| crystal | symmetry | case | theory | remark | result | measured |
|---|---|---|---|---|---|---|
| trigonal Co1 Fe2 Mn1 | P3m1, no. 156 | - | r²SCAN | doubtful: it includes the strain energy of another functional's geometry | energy of formation 0.5 eV/atom | - |
| B2 SrCd | - | - | PBE | - | bulk modulus 24 GPa | - |
| cubic trinickel tetrasulfide | Fd-3m, no. 227 | +3% uniaxial strain along [111] | r²SCAN | - | volume 15 Å³/atom | unstrained Ni3S4 (Fd-3m): volume = 15.10 Å³/atom (diffraction) |
| chalcopyrite CuInSe2 | I-42d | +1.5% biaxial strain in the (001) plane | PBE+D3 | - | energy relative to the unstrained cell 1.922 meV/atom; mean in-plane stress, positive in tension 0.877 GPa | - |